formula  space group  case  theory  remark  result  lab value
rhombohedral Ge$_9$Si$_5$  R3m, rhombohedral  +1.6% biaxial strain in the (0001) plane  GFN1-xTB (tight binding)  -  volume 24.0 Å³ per atom  -
orthorhombic Al$_2$TaTi  Cmmm, orthorhombic  -  MACE-MPA-0 (machine-learned potential)  without LO-TO splitting  maximum zone-center phonon frequency (no LO-TO splitting) 272 cm-1  -
hexagonal Al$_5$W  P6$_3$22, hexagonal  -  r2SCAN  -  E$_{form}$ -0.19 eV per atom  -
Nb  Im-3m  -  PBE  -  DOS near E$_F$ (about ±0.2 eV) 1.529 states/eV per atom; ⟨v$_F$⟩ 5.603 10⁵ m/s; Voigt–Reuss–Hill shear modulus 26.40 GPa; isotropic Young's modulus in the Voigt–Reuss–Hill (VRH) scheme 75.31 GPa; second-order elastic constant C$_{11}$ 244.8 GPa; second-order elastic constant C$_{12}$ 132.7 GPa  shear modulus = 37.27 GPa (bcc), Young's modulus = 103 GPa (wire), C11 = 250.3 GPa (single crystal, 77 K, ultrasonic pulse-echo), C12 = 139 GPa (bcc, single crystal)
hexagonal CaCuMgS$_3$  P$\bar{6}$, hexagonal  +2% uniaxial strain along [0001]  PBE  -  DOS near E$_F$ (about ±0.2 eV) 0.484 states/eV per atom; strain energy 2.936 meV atom⁻¹; uniaxial stress σ (positive in tension) 2.389 GPa  -
orthorhombic GeSn  Imm2, orthorhombic  +1.2% biaxial strain in the (100) plane  PBEsol  -  DOS near E$_F$ (about ±0.2 eV) 0.116 states/eV per atom; strain energy 2.167 meV atom⁻¹; half-trace of the in-plane stress tensor (compression negative) 1.019 GPa  -
orthorhombic AlGaP$_2$  Pmc2$_1$, orthorhombic  -  PBEsol  -  volume 20.3 Å³ per atom  -
W2TeO9  Cmmm  -  PET-OMat-S (machine-learned potential)  -  Voigt–Reuss–Hill shear modulus 108.7 GPa; isotropic Young's modulus in the Voigt–Reuss–Hill (VRH) scheme 264.9 GPa; Poisson's ratio from the Hill-averaged bulk and shear moduli 0.219; longitudinal sound speed in the polycrystalline material 7.249 km s⁻¹; v$_t$ (polycrystal) 4.347 km s⁻¹; Debye temperature derived from elastic moduli 575.7 K  -
monoclinic GeSi$_2$  Cm, monoclinic  -  LDA  -  E$_{form}$ 0.01 eV per atom  -
rhombohedral Ga$_2$InN$_5$Sc$_2$  R$\bar{3}$m, rhombohedral  -  PET-OMat-S (machine-learned potential)  -  second-order elastic constant C$_{44}$ 85.18 GPa; Poisson's ratio from the Hill-averaged bulk and shear moduli 0.275; longitudinal sound speed in the polycrystalline material 7.181 km s⁻¹; v$_t$ (polycrystal) 4.003 km s⁻¹; Debye temperature derived from elastic moduli 594.0 K  -
orthorhombic Cl$_2$SSr$_2$  Ibam, orthorhombic  -  GLLB-SC  -  computed energy gap 6.60 eV  -
hexagonal Nb$_4$P$_5$Ta  P$\bar{6}$m2, hexagonal  -  HSE06  -  computed energy gap 0.00 eV  -
tetragonal FeLa$_2$O$_6$Ti  P4/mmm, tetragonal  -  PBE  -  net magnetization 0.29 Bohr magnetons per atom  -
tetragonal HfO$_6$Sr$_2$Ti  P4mm, tetragonal  -  SevenNet-l3i5 (machine-learned potential)  without LO-TO splitting  maximum zone-center phonon frequency (no LO-TO splitting) 753 cm-1  -
orthorhombic CLi  Immm, orthorhombic  +3% biaxial strain in the (001) plane  MACE-MPA-0 (machine-learned potential)  -  volume 12.1 Å³ per atom  unstrained CLi (Immm): volume = 11.99 Å³/atom (diffraction)
tetragonal Cr$_2$O$_6$RbY  P4/mmm, tetragonal  -3.6% uniaxial strain along [100], other dimensions held  RPBE  -  DOS(E$_F$) 0.410 states/eV per atom; spin polarisation in the vicinity of the Fermi level 100 %; maximum atom-resolved spin moment 1.874 μB  -
triclinic InN$_5$Sc$_2$Y$_2$  P1, triclinic  P1 order with 53% unlike pairs  MACE-MPA-0 (machine-learned potential)  -  relative energy vs. C2/m ordering -5.780 meV atom⁻¹  -
monoclinic Ag$_4$CuPdSn$_2$  Pm, monoclinic  -  PET-OMat-S (machine-learned potential)  -  Voigt–Reuss–Hill shear modulus 20.25 GPa; isotropic Young's modulus in the Voigt–Reuss–Hill (VRH) scheme 56.39 GPa  -
trigonal CMnSV  P3m1, trigonal  +1.2% biaxial strain in the (0001) plane  PBE  -  DOS near E$_F$ (about ±0.2 eV) 0.663 states/eV per atom; spin polarisation in the vicinity of the Fermi level -8.92 %; maximum atom-resolved spin moment 2.229 μB  -
AlTaO4  C2/c  -  SevenNet-0 (machine-learned potential)  -  volume 9.6 Å³ per atom  AlTaO4 (C2/m): volume = 11.73 Å³/atom (diffraction)
orthorhombic ClCuInP  I2$_1$2$_1$2$_1$, orthorhombic  +2% biaxial strain in the (001) plane  MACE-MPA-0 (machine-learned potential)  doubtful: it relaxed to a cell whose proportions differ from the given one's by over 8%  volume 26.9 Å³ per atom  -
S$_2$Zr  -  ultrathin sheet, +0.75% uniaxial strain along a shortest lattice vector  WC  -  conduction band minimum below the vacuum level 5.30 eV  -
LaNbCoAu  Amm2  on the lattice of LaZrCoAu  PBEsol  -  ⟨d$_{NN}$⟩ 2.621 angstrom; average Nb-site bond length (7 nearest neighbors) 2.882 angstrom  -
Li2NiMn3O8  R-3m  +1% biaxial strain in the (0001) plane, other dimensions held  LDA+U  not the ground state  maximum atom-resolved spin moment 3.105 μB  LiNi0.5Mn1.5O4 (P4332): ordered moment = 2.8 μB (for Mn, at 5 K, by neutron diffraction, on a powder)
GdLuO3  P3m1  -  PBE  -  Debye temperature derived from elastic moduli 275.9 K  -
Pb2CGe  P-4m2  -  PBEsol+SOC  doubtful: it includes the strain energy of another functional's geometry  E$_{form}$ 1.05 eV per atom  -
Y2Ge2O5  P-3m1  -  rVV10  -  directionally averaged hole effective mass (harmonic mean) 1.811 m₀  -
hexagonal Mn$_2$Ti  P6$_3$/mmc, hexagonal  +2.4% biaxial strain in the (0001) plane, other dimensions held  PBE  -  ⟨d$_{NN}$⟩ 2.511 angstrom; distance from manganese to the closest atom in its first coordination shell 2.345 angstrom; maximum first-shell bond length around manganese 2.505 angstrom  -
hexagonal ScTaTi$_6$  P$\bar{6}$m2, hexagonal  -  r2SCAN+rVV10  -  computed energy gap 0.00 eV  -
NbCrCN  P3m1  +2% biaxial strain in the (11-20) plane  PBE  -  volume 10.0 Å³ per atom  -
Pb3ZrTi2O9  P4mm  +3% biaxial strain in the (001) plane  SevenNet-l3i5 (machine-learned potential)  -  volume 14.0 Å³ per atom  -
hexagonal S$_2$W  P6$_3$/mmc, hexagonal  -  PET-MAD-S 1.6+D3(BJ) (machine-learned potential)  -  volume 18.0 Å³ per atom  volume = 17.68 Å³/atom (diffraction)